Formula  Space group  Method  Result  observed
La2FeVO6  P21/c  r2SCAN+U  largest atomic moment 3.94 μB; magnetisation 0.00 T; lead of parallel spins over the best other order -109 meV per magnetic atom  -
WHICl  P21/m  r2SCAN+U+rVV10  largest atomic moment 1.04 μB; magnetisation 0.00 T; lead of parallel spins over the best other order -510 meV per magnetic atom  -
PuCoAl  P-62m  r2SCAN  largest atomic moment 4.64 μB; magnetisation 0.98 T; size of the spin polarisation at Fermi level 47 %; lead of parallel spins over the best other order 5 meV per magnetic atom  -
LiMn2AsO6  P1  r2SCAN+U  largest atomic moment 4.11 μB; magnetisation 0.35 T; lead of parallel spins over the best other order -13 meV per magnetic atom  -
CsMoCl4  C2/m  r2SCAN+U+rVV10  largest atomic moment 2.02 μB; magnetisation 0.00 T; lead of parallel spins over the best other order -20 meV per magnetic atom  -
RbV2O5  Cc  r2SCAN+U  largest atomic moment 0.66 μB; magnetisation 0.00 T; lead of parallel spins over the best other order -3 meV per magnetic atom  -
CrRuF7  P21/m  r2SCAN+U  largest atomic moment 2.21 μB; magnetisation 0.00 T; lead of parallel spins over the best other order -24 meV per magnetic atom  -
β-LiFePO4  -  PBE+U  largest atomic moment 3.43 μB; magnetisation 0.00 T; lead of parallel spins over the best other order -5 meV per magnetic atom  LiFePO4 (olivine, orthorhombic, Pnma): ordered moment 4.09 μB (for Fe, quoted from earlier work); LiFePO4 (orthorhombic olivine, Pnma): saturation moment per atom 0.6286 μB (single crystal, in a saturating field, 5 K, pulsed-field magnetization)
CuNi3O4  Cmmm  r2SCAN  largest atomic moment 1.58 μB; magnetisation 0.16 T; lead of parallel spins over the best other order -77 meV per magnetic atom  -
Gd3Rh2In4  P-62m  r2SCAN  largest atomic moment 7.11 μB; magnetisation 0.00 T; size of the spin polarisation at Fermi level 0.0 %; lead of parallel spins over the best other order -2 meV per magnetic atom  -
GdSi  Pnma  PBE  largest atomic moment 7.04 μB; magnetisation 0.00 T; size of the spin polarisation at Fermi level 0.0 %; lead of parallel spins over the best other order -5 meV per magnetic atom  saturation moment per atom 3.65 μB (single crystal, in a saturating field, 4.2 K, pulsed-field magnetization up to 40 T)
NaMnO2  C2/m  r2SCAN+U+rVV10  largest atomic moment 3.30 μB; magnetisation 0.00 T; lead of parallel spins over the best other order -47 meV per magnetic atom  NaMnO2 (P-1): ordered moment 2.92 μB (for Mn, neutron powder diffraction)